Calculated properties

When Al$_7$Cu [R$\bar{3}$m] is calculated with EAM (force field), the volume is 16.1 Å³ per atom.
We ran PET-MAD-S 1.6 (machine-learned potential) on MoW$_2$O$_9$ [Cmmm] ([010] axis strained uniaxially by -2%) and found that its volume is 14.7 Å³ per atom.
We ran optB88-vdW on bcc Li and found that its volume is 20.2 Å³ per atom. Measurements on Li (Im-3m) find a volume of 21.63 Å³/atom (293 K, diffraction).
We ran PBE on Zn$_5$MgO$_6$ [P31m] (+1% (10$\bar{1}$0) biaxial strain) and found that its volume is 12.4 Å³ per atom.
When InSbTe3 [P-1] is calculated with PBE+D3(BJ), the volume is 30.7 Å³ per atom.
When MgCu$_2$La$_2$ [P4/mbm] is calculated with PBE+D3, the volume is 24.2 Å³ per atom. In experiments on it, the volume is 24.86 Å³/atom (diffraction).
We ran CHGNet 0.3.0 (machine-learned potential) on TiFe [Pm-3m] and found that its volume is 12.9 Å³ per atom. Measurements on it find a volume of 13.18 Å³/atom (diffraction).
We ran rev-vdW-DF2 on Ge$_2$SbScTe$_5$ [P3m1] and found that its volume is 29.1 Å³ per atom.
When MgZnO2 [R-3m] is calculated with SevenNet-l3i5 (machine-learned potential), the volume is 9.9 Å³ per atom.
We ran PBE on Sn$_3$Sc$_5$ [P6$_3$/mcm] and found that its volume is 23.6 Å³ per atom. When it is measured, the volume is 22.85 Å³/atom (diffraction).
When MoTaS$_4$ [P$\bar{3}$m1] is calculated with PBE+D3(BJ), the volume is 18.1 Å³ per atom.
We ran vdW-DF on orthorhombic PbBaO$_3$ (starting from the Imma phase) and found that its volume is 17.5 Å³ per atom. In the lab, it shows a volume of 15.44 Å³/atom (diffraction).